| Formula | Symmetry | System | Method | Remark | Result | measured |
|---|---|---|---|---|---|---|
| CsGeSbI6 | P312 | - | MACE-MPA-0 (machine-learned potential) | - | Voigt–Reuss–Hill shear modulus 2.98 GPa; Hill Young's modulus EH 8.01 GPa; c11 14.26 GPa; c12 7.68 GPa; c13 5.94 GPa; c33 10.13 GPa | - |
| Ta5Mn4Ir | P4/mmm | - | MACE-MPA-0 (machine-learned potential) | - | incompressibility 228 GPa | - |
| LuCoGe3 | I4mm | - | SevenNet-l3i5 (machine-learned potential) | - | c44 8.49 GPa; polycrystalline Poisson's ratio ν (Hill average) 0.435; longitudinal wave velocity of the polycrystalline aggregate 3.747 km s⁻¹; transverse acoustic velocity vT in polycrystalline form 1.266 km s⁻¹; θD^el 164.4 K | - |
| tetragonal MnNi6Hg | P4/mmm | - | N12 | - | D(E) averaged from about 0.2 eV below to about 0.2 eV above EF 1.202 states/eV per atom; spin polarization ratio near the Fermi energy -26.44 %; maximum local spin moment 3.051 μB; magnetocrystalline anisotropy energy (positive for an easy axis) 0.000 meV per atom; volumetric magnetocrystalline anisotropy Kmc (positive for easy axis, negative for easy plane) -0.002 MJ/m³; orbital magnetic moment of the most magnetic element 0.023 μB | - |
| orthorhombic PuCoC2 | Amm2 | +2.25% equibiaxial strain in (001), other strain components zero | PBEsol+SOC | - | total magnetic moment per atom 1.09 μ_B/atom | - |
| trigonal Cs2RuF6 | P-3m1 | - | r2SCAN | - | maximum local spin moment 1.327 μB | - |
| tetragonal Hf2Ru3N5 | I4/mmm | - | r2SCAN | - | mass per unit volume 11.46 g/cm^3; average nearest-neighbour interatomic distance 2.143 angstrom; lattice parameter a 3.101 angstrom; c lattice constant 22.00 angstrom; Ru-site bond length averaged over the 6 nearest neighbours 2.189 angstrom | - |
| tetragonal Ta2CrZn | P4/mmm | - | PBEsol | - | incompressibility 200 GPa | - |
| trigonal Cd3Hg3Se5Te | P3m1 | - | PBEsol | - | Voigt–Reuss–Hill shear modulus 14.29 GPa; Hill Young's modulus EH 39.12 GPa; c11 73.82 GPa; c12 40.60 GPa; c13 35.18 GPa; c33 77.86 GPa | - |
| hexagonal Fe3Ir | P63/mmc | - | r2SCAN | - | lattice parameter a 5.065 angstrom; c lattice constant 3.974 angstrom; mass per unit volume 13.53 g/cm^3; average nearest-neighbour interatomic distance 2.440 angstrom; d_min(Ir–first shell) 2.507 angstrom; longest Ir–neighbour distance in the first coordination sphere 2.533 angstrom | - |
| orthorhombic AgHgSI | Pmma | +0.8% (001) biaxial strain | r2SCAN | - | lattice parameter a 10.38 angstrom; unit cell dimension b 4.692 angstrom; c lattice constant 9.856 angstrom; mass per unit volume 6.468 g/cm^3; average nearest-neighbour interatomic distance 2.586 angstrom; d_min(S–first shell) 2.399 angstrom | AgHgSI (Pmma): a = 10.159, b = 4.648, c = 9.849 Å (on the paper's own axes); unstrained AgHgSI (high-temperature orthorhombic): density = 6.7 g/cm³ (X-ray density) |
| tetragonal ScGeTaO6 | P42nm | - | r2SCAN | - | incompressibility 225 GPa | - |
| monoclinic LaAuO2 | P2/c | - | r2SCAN | - | mh* (harmonic average over directions) 0.479 m0 | - |
| monoclinic NpSi2 | C2/c | - | PBEsol | - | cell volume per atom 17.6 Å³ per atom | - |
| orthorhombic BaSr3Cd4Bi4S2 | Amm2 | at 1.5 gigapascals | r2SCAN | - | cell volume per atom 31.1 Å³ per atom | - |
| rhombohedral In5BAlN7 | R3m | - | r2SCAN | - | mass per unit volume 7.635 g/cm^3; average nearest-neighbour interatomic distance 2.196 angstrom; lattice parameter a 3.139 angstrom; c lattice constant 54.30 angstrom; B-site bond length averaged over the 6 nearest neighbours 2.043 angstrom | - |
| monoclinic LaWO4 | C2/c | +1% (010) biaxial strain | PBEsol | - | calculated band gap Eg 0.00 eV | - |
| trigonal Ga2Al4Sb5P | P3m1 | - | GW (G0W0 from HSE06) | - | calculated band gap Eg 0.90 eV | - |
| rhombohedral Zn3InGaSe6 | R3 | - | SevenNet-0 (machine-learned potential) | - | incompressibility 35 GPa | - |
| orthorhombic C6H6O7 | P212121 | - | evGW@r2SCAN | - | calculated direct band gap 9.100 eV | - |
| cubic MoNi3 | Pm-3n | - | EAM (force field) | - | Voigt–Reuss–Hill shear modulus 26.74 GPa; Hill Young's modulus EH 75.74 GPa; relative total energy (Pmmn phase taken as zero) 124.7 meV per atom; polycrystalline Poisson's ratio ν (Hill average) 0.416 | - |
| AlGa4NP4 | R3m | - | r2SCAN | - | calculated direct band gap 0.602 eV | - |
| orthorhombic Y6CdIn5 | Cmmm | - | PBEsol | - | formation energy from the elements -0.54 eV atom⁻¹ | - |
| monoclinic C6Br6 | P21/c | - | TPSSh | - | calculated direct band gap 3.166 eV | - |
| tetragonal Sc4AlInSi4 | P4/m | +2.25% [110]/[001] shear strain | r2SCAN | - | reflectance (589 nm) 52.34 %; refractive index at a wavelength of 589 nm 3.847; Im(ñ) at 589 nm 2.966; refractive index at a wavelength of 193 nm 1.574; Im(ñ) at 193 nm 2.437 | - |
| tetragonal MnIr2Al3 | P4/mmm | -1.2% (110) biaxial strain | PBEsol | - | D(E) averaged from about 0.2 eV below to about 0.2 eV above EF 0.440 states/eV per atom; spin polarization ratio near the Fermi energy -72.14 %; maximum local spin moment 1.525 μB; E_strained − E_unstrained 4.996 meV per atom; avg. in-plane stress (+ = tension) -5.061 GPa | - |
| tetragonal Nb4Ru5Al | P4/mmm | - | TM | doubtful: it includes the strain energy of another functional's geometry | formation energy from the elements -0.35 eV atom⁻¹ | - |
| orthorhombic CaSn2Te3 | Immm | - | LDA | doubtful | mh* (harmonic average over directions) 0.110 m0 | - |
| tetragonal CHN | - | at 0.5 gigapascals | vdW-DF-cx | - | frequency of the lowest Γ-point optical mode (negative values denote imaginary frequencies) 249.0 cm⁻¹ | - |
| rhombohedral MnFeF6 | R-3 | - | BLYP | not the ground state | total magnetic moment per atom 0.93 μ_B/atom | - |
| orthorhombic PbGe2Si5 | Pmm2 | - | r2SCAN+rVV10 | doubtful: the k-mesh, or the interpolation on it, may be too coarse | refractive index at a wavelength of 589 nm 4.685 | - |
| K5Br4I | C2/m | - | PBEsol | - | conduction-band effective mass 0.36 m0 | - |